Calculations on LiCrO2 in P63mc with r2SCAN+U yield a V/N of 9 A^3/atom. Experiment gives LiCrO2 (R-3m) a volume of 8.76 Å³/atom (diffraction).

With PBE, we obtain for Gd2C in P63/mmc a density ρ of 7.79 g/cc, an E_compound − E_competing phases of 291 meV/atom, an atomisation energy per atom of 5.04 eV atom⁻¹ and a DOS at E_F of 0.80 per eV per atom.

Calculations on K₃TmO₃ in C2/m, #12 with r²SCAN yield a ΔE_f of -2.2 eV atom⁻¹.

Calculations on Cd₂Ni₃F₁₅ in P1, #1 with r2SCAN+U (remark: the magnetic order is undecided) yield a max. atomic moment of 0.91 μ_B, a saturation magnetic polarisation J_s of 0.05 T and an energy of the lowest non-ferromagnetic order relative to the ferromagnetic state of 0.0 meV per magnetic atom.